With r²SCAN+rVV10, we obtain for trigonal Ba3P (P-31m, no. 162) a volume of 53.6 Å³ per atom.

Calculations on monoclinic HfGeTe4 (P21/m, no. 11) (nonmagnetic calculation) with rev-vdW-DF2 yield a volume of 32.8 Å³ per atom. As measured, HfGeTe4 (Cmc21) has a volume of 29.03 Å³/atom (290 K, diffraction).

With r2SCAN, we obtain for Hg2MoO4 (P2/c) a volume of 19.3 Å³ per atom.

With r²SCAN+U, we obtain for orthorhombic Na2NiTiO4 (Pbcm, no. 57) a volume of 10.5 Å³ per atom.

Calculations on trigonal MgMo2N2S2 (P-3m1, no. 164) with HSE06 yield a volume of 14.0 Å³ per atom.

With r²SCAN+rVV10, we obtain for orthorhombic TlMn2InTe4 (Ima2, no. 46) a volume of 35.6 Å³ per atom.

With HSE06, we obtain for rhombohedral Li8TaNb7O24 (R3, no. 146) a volume of 10.5 Å³ per atom.

With optB88-vdW, we obtain for trigonal bismuth sulfide (Bi2S3) (P-3m1, no. 164) a volume of 27.1 Å³ per atom. Experiment gives Bi2S3 (Pnma) a volume of 25.35 Å³/atom (diffraction).

Calculations on Sr2CuBi (Fm-3m) with r²SCAN+rVV10 yield a volume of 30.7 Å³ per atom.

With r2SCAN, we obtain for RaPo (P63/mmc) a volume of 51.0 Å³ per atom.

With r2SCAN, we obtain for orthorhombic ZnBe2Se3 (Imm2, no. 44) a volume of 18.9 Å³ per atom.

With r²SCANh, we obtain for cubic sodium auride (NaAu) (Fm-3m, no. 225) a volume of 26.1 Å³ per atom.